DFT results

## monoclinic Sr₂N₂Cl (C2/c)
DFT-r2SCAN results
density of states within about 0.2 eV of the Fermi level: 0.402 states/eV per atom

## monoclinic ScBiS₂ (C2/c)
DFT (LDA) results
density of states within about 0.2 eV of the Fermi level: 0.137 states/eV per atom

## LaCuAs2 (R-3m), on the lattice of LaIrAs2
DFT (LDA) results
density of states within about 0.2 eV of the Fermi level: 0.896 states/eV per atom
mean Fermi velocity: 4.570 10⁵ m/s

## rock-salt ZrN, -1.6% biaxial strain in the (110) plane
r²SCAN+SOC results
density of states within about 0.2 eV of the Fermi level: 0.313 states/eV per atom
mean Fermi velocity: 10.47 10⁵ m/s
Drude plasma energy (mean over directions): 8.944 eV
resistivity times mean free path, ρλ (mean over directions): 6.754 10⁻¹⁶ Ω m²
measured: ZrN (Fm-3m): plasma energy = 8.08 eV (film, Drude-Lorentz fit to a published dielectric function)

## rhombohedral RuPt (R3̄m)
DFT-r2SCAN results
density of states within about 0.2 eV of the Fermi level: 0.910 states/eV per atom
mean Fermi velocity: 5.614 10⁵ m/s

## tetragonal BaSr₂AlO (P4/mmm)
DFT-PBEsol results
density of states within about 0.2 eV of the Fermi level: 0.812 states/eV per atom
shear modulus (Hill average): 23.98 GPa
Young's modulus (Hill average): 60.09 GPa
elastic constant C11: 64.95 GPa
elastic constant C12: 39.19 GPa
elastic constant C13: 20.21 GPa

## cubic MnCoNiZn (F4̄3m)
HISS results
density of states within about 0.2 eV of the Fermi level: 0.391 states/eV per atom
spin polarisation near the Fermi level: -36.52 %
largest spin moment on one atom: 4.222 μB

## tetragonal Hf₃Fe₂Ni (P4/mmm), +3% uniaxial strain along [100], other dimensions held
WC results
density of states within about 0.2 eV of the Fermi level: 0.870 states/eV per atom
uniaxial stress, positive in tension: 8.277 GPa

## hexagonal LaNiCuSi (P6̄m2), on the lattice of SrNiCuSi
rev-vdW-DF2 results
density of states within about 0.2 eV of the Fermi level: 0.727 states/eV per atom

## L10 NiPd
DFT-r2SCAN results
density of states within about 0.2 eV of the Fermi level: 1.266 states/eV per atom
mean Fermi velocity: 3.187 10⁵ m/s
spin polarisation near the Fermi level: -78.58 %
largest spin moment on one atom: 0.946 μB

## cubic WRu₂Li (Fm3̄m)
DFT-r2SCAN results
density of states within about 0.2 eV of the Fermi level: 0.684 states/eV per atom
mean Fermi velocity: 4.319 10⁵ m/s
Drude plasma energy (mean over directions): 5.160 eV
resistivity times mean free path, ρλ (mean over directions): 8.838 10⁻¹⁶ Ω m²

## CoTeI (Pmmn), +2.4% uniaxial strain along [100]
r²SCAN+rVV10 results
density of states within about 0.2 eV of the Fermi level: 0.336 states/eV per atom
energy relative to the unstrained cell: 5.417 meV/atom
uniaxial stress, positive in tension: 2.767 GPa

## tetragonal BaZn₂GeSi (I4mm)
DFT-PBEsol results
density of states within about 0.2 eV of the Fermi level: 0.201 states/eV per atom
shear modulus (Hill average): 45.98 GPa
Young's modulus (Hill average): 112.1 GPa
elastic constant C11: 120.6 GPa
elastic constant C12: 32.74 GPa
elastic constant C13: 44.96 GPa

## monoclinic Pd₄AuSn (C2/m), -0.75% uniaxial strain along [001]
r²SCAN+SOC results
density of states within about 0.2 eV of the Fermi level: 0.392 states/eV per atom
energy relative to the unstrained cell: 0.287 meV/atom
uniaxial stress, positive in tension: -0.809 GPa

## cubic NbRhCo₄ (F4̄3m)
DFT-HSE06 results
density of states within about 0.2 eV of the Fermi level: 0.466 states/eV per atom
spin polarisation near the Fermi level: -54.98 %
largest spin moment on one atom: 2.119 μB

## tetragonal NbW₄ (I4/m)
optB88-vdW results
density of states within about 0.2 eV of the Fermi level: 0.408 states/eV per atom

## tetragonal BaAuNiAs₂ (I4̄m2)
DFT-PBEsol results
density of states within about 0.2 eV of the Fermi level: 0.574 states/eV per atom

## Ti2CSi (P63/mmc)
DFT (LDA) results
remark: doubtful
density of states within about 0.2 eV of the Fermi level: 0.385 states/eV per atom

## trigonal SrMgIn₂Zn₂ (P3̄m1), on the lattice of SrMgAg2Zn2
DFT (LDA) results
density of states within about 0.2 eV of the Fermi level: 0.377 states/eV per atom

## Ti3RePd2 (P4/mmm), on the lattice of Ti3ReNi2
DFT-r2SCAN results
density of states within about 0.2 eV of the Fermi level: 0.900 states/eV per atom

## CoAlSi (F-43m)
DFT (LDA) results
density of states within about 0.2 eV of the Fermi level: 0.631 states/eV per atom
mean Fermi velocity: 5.698 10⁵ m/s
shear modulus (Hill average): 61.17 GPa
Young's modulus (Hill average): 163.1 GPa
elastic constant C11: 241.1 GPa
elastic constant C12: 124.6 GPa

## orthorhombic TiMoPtNi (Pmmm), on the lattice of VMoPtNi
DFT-HSE06 results
density of states within about 0.2 eV of the Fermi level: 0.440 states/eV per atom
spin polarisation near the Fermi level: -6.02 %
largest spin moment on one atom: 0.499 μB

## hexagonal MgScAu₂ (P6₃/mmc)
DFT-PBEsol results
density of states within about 0.2 eV of the Fermi level: 0.636 states/eV per atom
shear modulus (Hill average): 36.06 GPa
Young's modulus (Hill average): 97.19 GPa
energy relative to the Fm-3m structure: 53.45 meV/atom
Poisson's ratio (Hill average): 0.348
longitudinal speed of sound in a polycrystal: 3.895 km/s

## rhombohedral InCrO₂ (R3̄m), +1.5% biaxial strain in the (11-20) plane
DFT-r2SCAN results
density of states within about 0.2 eV of the Fermi level: 0.043 states/eV per atom
largest spin moment on one atom: 2.608 μB
energy relative to the unstrained cell: 6.324 meV/atom
mean in-plane stress, positive in tension: 5.148 GPa

## MgAu2ZnSn (P3m1)
DFT-r2SCAN results
remark: doubtful
density of states within about 0.2 eV of the Fermi level: 0.240 states/eV per atom

## tetragonal Mg₅Ni (P4/mmm)
WC results
density of states within about 0.2 eV of the Fermi level: 0.440 states/eV per atom

## rhombohedral Sr₂CuZn (R3m), on the lattice of Sr2PtZn
DFT-PBEsol results
density of states within about 0.2 eV of the Fermi level: 0.679 states/eV per atom
mean Fermi velocity: 4.968 10⁵ m/s

## orthorhombic TiTa₂Mo₃ (Cmm2)
DFT-HSE06 results
density of states within about 0.2 eV of the Fermi level: 0.810 states/eV per atom

## tetragonal MgYScPt₂ (I4̄m2), +1.5% biaxial strain in the (001) plane
DFT-PBEsol results
density of states within about 0.2 eV of the Fermi level: 0.724 states/eV per atom
energy relative to the unstrained cell: 3.692 meV/atom
mean in-plane stress, positive in tension: 1.827 GPa

## SrLaAg2Ge2 (P-3m1)
DFT (LDA) results
density of states within about 0.2 eV of the Fermi level: 0.672 states/eV per atom

## cubic TiHfNbIr (F4̄3m)
r²SCAN+SOC results
density of states within about 0.2 eV of the Fermi level: 1.039 states/eV per atom
mean Fermi velocity: 3.679 10⁵ m/s

## tetragonal SrIr₂As₂ (I4/mmm)
WC results
density of states within about 0.2 eV of the Fermi level: 0.427 states/eV per atom